First-principles data

[PET-OMat-S (machine-learned potential)] ReTcO6 (P4/mmm): volume = 13.4 Å3/atom
[DFT-PBE] Mo4S7Se (Cm): calculated band gap = 0.74 eV
[SevenNet-0 (machine-learned potential)] SrPbGe2O6 (P4/mmm): heat of formation = -1.79 eV per atom
[DFT-PBE] GaBAs2 (P-4m2), in the AlBAs2 lattice: bulk modulus K = 86 GPa
[DFT-r2SCAN] Al5P3As2 (R3m): calculated minimum direct energy gap = 2.728 eV
[rev-vdW-DF2] hexagonal Ge2Sb2Te5 (P-3m1), +1% uniaxial strain along [1-100]: volume = 30.3 Å3/atom
[DFT-r2SCAN] Sc2Al3BN6 (P3m1) (remark: doubtful: it includes the strain energy of another functional's geometry): heat of formation = -1.38 eV per atom
[DFT-PBEsol] In2PSb (R-3m): bulk modulus K = 66 GPa
[PET-MAD-S 1.6 (machine-learned potential)] K2WAgF6 (Fm-3m): heat of formation = -2.17 eV per atom
[MACE-MPA-0 (machine-learned potential)] MgCdZn8O10 (P3m1): bulk modulus K = 122 GPa
[DFT (LDA)] SiCl3 (C2/m): volume = 25.7 Å3/atom
[SCAN] AgCdInSb2 (Cmc21), +2% biaxial strain in the (001) plane: electronic density of states near the Fermi level (within about 0.2 eV) = 0.380 states/eV per atom
[DFT-PBEsol] YSc4InN6 (Cm): heat of formation = -1.64 eV per atom
[GFN1-xTB (tight binding)] wurtzite InN, [0001], [1-100] shear strain component = +3.6%: min. optical phonon freq. at Γ (imag. as negative) = 67.70 cm⁻¹
[DFT-PBE] ScLaSi2O7 (C2): heat of formation = -3.11 eV per atom
[revPBE] NiAu (R-3m): net magnetization = 0.22 Bohr magnetons per atom
[RPBE] GeSi3 (P3m1), (0001) biaxial strain, ε = +2.4%: volume = 22.6 Å3/atom
[PET-MAD-S 1.6 (machine-learned potential)] Cd6S3SeTe2 (P3m1), +4.5% biaxial strain in (0001), no Poisson relaxation: ΔE vs. the undeformed cell = 35.52 meV per atom, average in-plane stress (σxx + σyy)/2 (tensile > 0) = 3.921 GPa
[DFT-r2SCAN] T2-V5B2Si, (001) biaxial strain, ε = +1%: volume = 11.3 Å3/atom; vs experimental value: unstrained V5B2Si (I4/mcm): volume 11.38 Å³/atom (diffraction)
[r2SCAN+rVV10] ZrTiN2Cl2 (Pmm2) (remark: doubtful): effective mass of electrons = 0.55 m₀
[DFT-PBE] NbSe2, two-dimensional (2D) nanosheet, in-plane strain: +1.5%, biaxial (remark: without LO-TO splitting): top zone-centre optical mode = 274 cm⁻¹
[vdW-DF-C09] WMoO6 (Amm2), [010], [001] shear strain component = +3.38% (remark: doubtful): effective mass of electrons = 0.35 m₀
[PET-OMat-S (machine-learned potential)] Ba2ZrTe4 (I4/mmm): volume = 39.5 Å3/atom
[DFT-PBE] Ga3N2As (I-4m2): lattice parameter a = 3.507 Å, lattice constant c = 14.75 Å, theoretical density = 5.712 g/cc, mean NN distance = 2.094 Å, distance from gallium to the closest atom in its first coordination shell = 2.028 Å, longest Ga–X distance (X = first-shell neighbor) = 2.050 Å